Calculated properties

| compound | space group | case | method | remark | result | expt. |
|---|---|---|---|---|---|---|
| WC-type NbN | P-6m2 | - | DFT (LDA) | - | volume 10.7 Å³ per atom | volume = 10.44 Å³/atom (diffraction) |
| Rh2CuAl | P4/mmm | - | DFT (r2SCAN) | - | volume 12.9 Å³ per atom | - |
| ordered Sn0.125Ge0.125Si0.75 | Pmm2 | pressure: 4 GPa | hybrid DFT (HSE06) | without LO-TO splitting | highest optical phonon frequency at Γ 518 cm⁻¹ | - |
| W2AuPd3 | Pmm2 | - | PET-MAD-S 1.6 (machine-learned potential) | - | shear modulus (VRH average) 92.76 GPa; Hill Young's modulus EH 245.5 GPa; Voigt-Reuss-Hill Poisson ratio ν_VRH 0.323; aggregate compressional wave velocity VP 4.715 km/s; polycrystalline transverse sound velocity 2.409 km/s; Debye temperature derived from elastic moduli 323.6 K | - |
| BaMgAu2Sn | I-4m2 | - | SevenNet-0 (machine-learned potential) | - | shear modulus (VRH average) 12.97 GPa; Hill Young's modulus EH 35.86 GPa; stiffness matrix element C11 67.25 GPa; stiffness matrix element C12 37.71 GPa; stiffness matrix element C13 45.55 GPa; stiffness matrix element C33 66.63 GPa | - |
| SnPbS2 | R-3m | - | hybrid DFT (HSE06) | - | volume 25.6 Å³ per atom | - |
| Sn2GeS5Se | P3m1 | in the Sn2PtS5Se lattice | rVV10 | - | softest optical mode frequency at q = 0 (negative if unstable) 27.07 cm⁻¹ | - |
| ZnSb | P-1 | - | hybrid DFT (HSE06) | - | calculated bandgap 0.00 eV | ZnSb (orthorhombic, Pbca): band gap = 0.5 eV (indirect) |
| TaMoAu2 | Cmmm | - | DFT-PBEsol | - | formation energy 0.06 eV/atom | - |
| Ca2AuP | Fm-3m | - | revM11 | - | calculated Eg (direct) 4.233 eV | - |
| BaSrTiNbO6 | F-43m | - | hybrid DFT (HSE06) | doubtful: it includes the strain energy of another functional's geometry | formation energy -3.08 eV/atom | - |
| Na4Au2PBi | Amm2 | - | PET-OMat-S (machine-learned potential) | - | shear modulus (VRH average) 10.41 GPa; Hill Young's modulus EH 27.47 GPa; Voigt-Reuss-Hill Poisson ratio ν_VRH 0.319; aggregate compressional wave velocity VP 2.548 km/s; polycrystalline transverse sound velocity 1.313 km/s; Debye temperature derived from elastic moduli 149.8 K | - |
| Sc2InN3 | Immm | - | hybrid DFT (HSE06) | - | calculated bandgap 2.26 eV | - |
| Hf2NS | P6_3/mmc | - | SevenNet-0 (machine-learned potential) | - | volume 14.6 Å³ per atom | - |
| Ag2CuSnS4 | Fmm2 | - | PET-OMat-S (machine-learned potential) | - | bulk modulus B 59 GPa | - |
| Sr2CuAl | R3m | - | MACE-MPA-0 (machine-learned potential) | - | shear modulus (VRH average) 9.58 GPa; Hill Young's modulus EH 24.67 GPa; stiffness matrix element C11 36.80 GPa; stiffness matrix element C12 14.50 GPa; stiffness matrix element C13 10.99 GPa; stiffness matrix element C33 29.41 GPa | - |